Simulation summary

RbAlSiO4 in Pna21; PBE0; computed band gap 6.92 eV
F3H6N in Imm2; GW (G0W0 from HSE06); computed band gap 12.80 eV
rock-salt IRb; HSE06; computed band gap 4.93 eV [lab value: band gap = 6.0 eV (rocksalt, 80 K, direct, Γ15(3/2)-Γ1 interband threshold, optical absorption)]
LiLuSe2 in I41/amd; HSE06; computed band gap 2.46 eV
Ce2Rh3Si5 in Ibam; r2SCAN; computed band gap 0.00 eV [lab value: band gap = 0 eV (a metal, no gap)]
CaH3Li in Pm-3m; HSE06; computed band gap 2.19 eV
Br2Sn in Pnma; DD-r2SCANH with spin-orbit coupling; computed band gap 3.88 eV [lab value: band gap = 3.4 eV (powder, 300 K, diffuse reflectance)]
F6LiScSr in P321; r2SCAN; computed band gap 7.68 eV
tetragonal Na3PS4 in P-421c; HSE06; computed band gap 3.32 eV [lab value: band gap = 4.05 eV (powder, UV-vis diffuse reflectance)]
GeK2Li2S4 in C222; HSE06; computed band gap 3.54 eV
Ba3Bi4Na4 in Immm; HSE06; computed band gap 0.00 eV
Ca6PbSn2 in P-3m1; HSE06; computed band gap 1.01 eV